InBAlN3 (P2_1) by PBE → volume 10.2 Å³/atom
orthorhombic CaCl2 (Pnnm) by PET-OMAD-S (machine-learned potential) → volume 27.7 Å³/atom [experiment: volume = 28.09 Å³/atom (diffraction)]
BaHfS3 (P3m1) by PBE → volume 25.7 Å³/atom
HfV3O8 (Cmmm) by PET-OMat-S (machine-learned potential) → volume 10.9 Å³/atom
Cu6SnSb (Pmm2), uniaxial strain ∥ [001]: -1.5% by PBE+D3 → volume 14.0 Å³/atom
GaPO4 (I-4) by LDA → volume 13.3 Å³/atom [experiment: GaPO4 (P3121): volume = 12.60 Å³/atom (173 K, diffraction)]
Ag2CoAl (Fm-3m) by MACE-MPA-0 (machine-learned potential) → volume 15.2 Å³/atom
AgSbF2Br2 (P4mm), +0.5% biaxial strain in the (001) plane by PBE+D3(BJ) → volume 21.3 Å³/atom
B1 InP by PBE → volume 21.4 Å³/atom [experiment: InP (F-43m): volume = 25.41 Å³/atom (diffraction)]
Ba2TiSnO6 (P4mm), -1% biaxial strain in the (001) plane by rigid-ion Morse (force field) (remark: doubtful) → volume 13.3 Å³/atom
MnFePtNi (Pmmm) by PBE → volume 13.1 Å³/atom
SrTaNO2 (Pmm2) by PBEsol → volume 13.1 Å³/atom
CoIn3 (P4_2/mnm) by PBEsol → volume 20.0 Å³/atom [experiment: volume = 20.70 Å³/atom (diffraction)]
D022 NbAl3 by LDA → volume 15.4 Å³/atom
BiSbTe3 (P21/m), +1% biaxial strain in the (001) plane by MACE-MPA-0+D3(BJ) (machine-learned potential) → volume 33.0 Å³/atom
Co3Pd (Imm2), alternating spin-up and spin-down (100) planes by PBE → volume 12.2 Å³/atom